As measured, W2Na2O7 (Cmce) has a volume of 14.36 Å³/atom (diffraction). With r2SCAN+rVV10, we obtain for W2Na2O7 [P-1, triclinic] a mean atomic volume of 13.1 Å3/atom.

With DFT-r2SCAN, we obtain for the (102) surface of ordered BeGe0.5Si0.5P2 [I-4, tetragonal] a surface energy γ of 1.22 J/m^2.

Calculations on PdNi2Tm5 [I4/mcm, tetragonal] with DFT-r2SCAN yield a theoretical density of 10.22 g/cm³, an energy above the lowest-energy combination of other phases of 13 meV atom⁻¹ and a total DOS at the Fermi energy of 0.89 per eV per atom.

Calculations on the (331) surface of ordered In0.75Al0.25Sb [P-43m, cubic] with r2SCAN+rVV10 yield a surface energy γ of 0.70 J/m^2.